Simulation summary

AuI3Rb (C2/m), (100) slab, 11.7 Å film by r2SCAN => ionization potential 5.4 eV
zinc blende TeZn, (110) slab, 17.5 Å film by PBE => ionization potential 5.2 eV [observed: ionisation energy = 5.76 eV ((110) face)]
Sc2GeSiO7 (Cm) by PBEsol => volume 12 Å³/atom
BrGe2N, freestanding sheet by PBE => electron affinity 4.3 eV
HfO4V (Cmmm), (010) slab, 13.2 Å film by HSEsol => largest spin moment on one atom 0.821 μB
As2Ga2InSb (P3m1), (11-20) slab, 8.6 Å film by AM05 (remark: doubtful: it includes the strain energy of another functional's geometry) => surface energy 0.5 J/m2
γ-CMo, (11-20) slab, 5.8 Å film by PBE => density of states within about 0.2 eV of the Fermi level 0.577 states/eV per atom
Al4TaTi (Amm2), (010) slab, 3.9 Å film by PBEsol => density of states within about 0.2 eV of the Fermi level 0.694 states/eV per atom
Hf3O8Zr (Pmm2), neutral lithium interstitial defect (Li_i), 24-atom cell, from the pure elements by PBE (remark: doubtful: it includes the strain energy of another functional's geometry) => formation energy 2.4 eV
Ge2Si6Ti5W3 (Pmm2) by r2SCAN => formation energy -0.3 eV/atom
N2ScY (P4/mmm), (110) slab, 11.8 Å film by LDA (remark: doubtful: it includes the strain energy of another functional's geometry) => surface energy 1.2 J/m2
SbScTe3 (P2/m) by r2SCAN+D3(BJ)-ATM => computed smallest direct gap 0.954 eV
WSSe (R3m), sheet, 2 layers by SCAN (remark: doubtful) => electron affinity 4.7 eV
SnPtSe4 (C2/m), sheet, 1 layer by PET-OMat-S (machine-learned potential) (remark: doubtful: it includes the strain energy of another functional's geometry) => formation energy -0.4 eV/atom
wurtzite CdTe (P63mc), (10-10) surface, 16.2 Å film by r2SCAN (remark: doubtful: it includes the strain energy of another functional's geometry) => surface energy 0.2 J/m2
MoTaW (P3m1), (11-20) slab, 6.8 Å film by PBE => work function 4.7 eV